Computed values

1. Mo3Zn2O8 (P63mc): PBE0 lattice constant a 5.742 Å, lattice constant c 9.967 Å; vs experiment: a = 5.759, c = 9.903 Å (diffraction)